Computed values

Compound & Symmetry & Case & Method & Remark & Result & lab value \\
\hline
orthorhombic strontium magnesium fluoride & Cmc2$_{1}$ & - & r2SCAN & - & formation energy per atom -4.04 eV/atom & - \\
cubic Ni$_{3}$CoSi$_{8}$ & Pm$\bar{3}$m & - & r2SCAN & - & magnetic moment 0.00 μB/atom & - \\
rhombohedral CuTi$_{4}$N$_{2}$ & R$\bar{3}$m & - & r2SCAN & - & mass density 5.43 g/cm³; energy above the lowest-energy combination of other phases 70 meV per atom; cohesion energy 5.78 eV/atom; N(E$_{F}$) 0.58 per eV per atom & - \\
Hf3InN & Cmcm & - & r2SCAN & - & crystal elongation from the Wulff construction 1.01; Wulff shape flatness 1.074; fraction of the Wulff shape covered by the predominant {hkl} family 30 %; area-averaged γ of the equilibrium crystal shape (ECS) 1.87 J m⁻²; ΔE$_{f}$ (5 nm particle) -0.700 eV/atom; degree of sphericity of the equilibrium crystal habit 0.94 & - \\
tetragonal AlGaSrTe$_{4}$ & P4/nbm & (110) face & r2SCAN+rVV10 & - & E$_{surf}$ 0.45 J m⁻² & - \\
Heusler Ga$_{2}$IrLi & - & - & r2SCAN & - & shear modulus G 42.6 GPa; E-modulus 116 GPa & - \\
monoclinic MoMg$_{2}$O$_{5}$ & C2/m & - & r2SCAN & - & area-averaged γ of the equilibrium crystal shape (ECS) 0.55 J m⁻²; fraction of the Wulff shape covered by the predominant {hkl} family 38 %; Wulff shape flatness 1.33; crystal elongation from the Wulff construction 1.13; degree of sphericity of the equilibrium crystal habit 0.85; ΔE$_{f}$ (5 nm particle) -2.484 eV/atom & - \\
triclinic NbBi$_{17}$Y$_{6}$O$_{36}$ & P1 & - & r2SCAN & - & magnetic moment 0.00 μB/atom & - \\
monoclinic Zr$_{8}$Ge$_{7}$OsO$_{32}$ & C2 & - & PBE0 & - & formation energy per atom -2.59 eV/atom & - \\
monoclinic Ga$_{35}$MnN$_{36}$ & Cm & - & r2SCAN & - & bulk modulus 195 GPa & - \\
triclinic PtNi$_{7}$Si$_{8}$ & P$\bar{1}$ & (01$\bar{1}$) face, nonmagnetic calculation & r2SCAN+rVV10 & - & E$_{surf}$ 2.14 J m⁻² & - \\
hexagonal GaCoU & P$\bar{6}$2m & (0001) face, slab: large & r2SCAN & - & adsorption energy E$_{ads}$ of O at the r2SCAN level -2.89 eV & - \\
orthorhombic Ga$_{3}$ZrY & Cmcm & - & r2SCAN & - & area-averaged γ of the equilibrium crystal shape (ECS) 1.15 J m⁻²; fraction of the Wulff shape covered by the predominant {hkl} family 48 %; Wulff shape flatness 1.02; crystal elongation from the Wulff construction 1; degree of sphericity of the equilibrium crystal habit 0.94; ΔE$_{f}$ (5 nm particle) -0.368 eV/atom & - \\
Cu2ZnGeTeS3 & Cm & - & HSE06 & - & theoretical energy band gap 1.13 eV & - \\
orthorhombic Ge$_{2}$N$_{3}$H & Cmc2$_{1}$ & (110) face & r2SCAN & - & E$_{vac}$ − E$_{VBM}$ 6.51 eV & - \\
cubic AgCu$_{4}$Sc & F$\bar{4}$3m & - & r2SCAN & - & shear modulus G 52 GPa; E-modulus 137 GPa & - \\
rhombohedral SnAlPd$_{4}$Mn$_{2}$ & R$\bar{3}$m & - & r2SCAN & - & shear modulus G 45 GPa; E-modulus 122 GPa & - \\
tetragonal Al$_{3}$TaZr$_{4}$ & I4/mcm & (411) face & r2SCAN & on (411), O next to Zr, H to Ta & activation barrier E$_{a}$ for H$_{2}$O(ads) dissociation calculated with the r2SCAN functional 0.22 eV; transition-state (TS) energy for H$_{2}$O splitting at the r2SCAN level -0.861 eV & - \\
Bi2Se & P-3m1 & (0001) surface, slab: large & BEEF-vdW, on RPBE's structures & - & H adsorption energy (BEEF-vdW) 1.10 eV & - \\
monoclinic Bi$_{3}$AsTe$_{2}$ & C2/c & - & HSE06 with spin-orbit coupling & - & theoretical energy band gap 0.00 eV & - \\
Au2InBi & Pm & - & r2SCAN & - & magnetic moment 0.00 μB/atom & - \\
tetragonal Ga$_{3}$CuAs$_{2}$Te$_{2}$ & P$\bar{4}$m2 & Ni$_{i}$ defect & r2SCAN+rVV10, against HSE06's band edges & - & E$_{C}$ − E$_{D}$ 0.76 eV; depth ΔE of the deepest defect level from the closer of E$_{c}$ and E$_{v}$ 0.17 eV & - \\
rhombohedral Ga$_{8}$Ti$_{12}$N$_{3}$ & R32 & - & r2SCAN & - & bulk modulus 150 GPa & - \\
hexagonal NiZr$_{6}$Sb$_{2}$ & P$\bar{6}$2m & (20$\bar{2}$1) face, nonmagnetic calculation & r2SCAN & - & E$_{surf}$ 1.72 J m⁻² & - \\
Hf2Zr8ZnSb5 & I422 & - & r2SCAN & - & atomic volume 21.6 A^3/atom & - \\
cubic ordered Mg$_{0.75}$Zn$_{0.25}$Te & P$\bar{4}$3m & Li$_{i}$ defect & r2SCAN+rVV10 & with one Zn atom pushed out of its site, with the framework broken & E$_{bind}$ (single Li interstitial) -0.40 eV & - \\
tetragonal Cu$_{2}$MgEr$_{2}$ & P4/mbm & (201) face & PET-MAD & - & adsorption energy of intact H$_{2}$O from a machine-learned potential, with geometries optimized by the same potential -0.91 eV & - \\
VFe4 & Fmmm & (011) surface & r2SCAN & - & electron work function 4.35 eV & - \\
SrPdAl6 & P4/mmm & (103) surface & r2SCAN & - & E$_{surf}$ 1.18 J m⁻² & - \\
rhombohedral MoZr$_{4}$C$_{5}$ & R$\bar{3}$m & Cl$_{i}$ defect & r2SCAN & - & change in total magnetic moment of the cell on adding one Cl atom 0.00 μ_B & - \\
orthorhombic LaSi$_{3}$N$_{5}$ & P2$_{1}$2$_{1}$2$_{1}$ & - & HSE06 & - & theoretical minimum direct band gap 4.80 eV & optical gap = 4.5 eV (as the onset of absorption, at an unstated temperature, by diffuse reflectance) \\
LiNbO3-type zinc metastannate & R3c & - & r2SCAN & - & mean linear thermal expansion coefficient at 300 K within the full quasi-harmonic approximation (r2SCAN) 7.5 ppm/K; proportion of the positive part of the thermal expansion coefficient α at 300 K cancelled by phonons with Grüneisen parameter γ < 0, from the r2SCAN functional 0.00 %; lowest linear thermal expansion coefficient in any direction at 300 K (r2SCAN) 6.6 ppm/K; maximum directional CTE α$_{max}$ (r2SCAN, 300 K) 8.7 ppm/K & - \\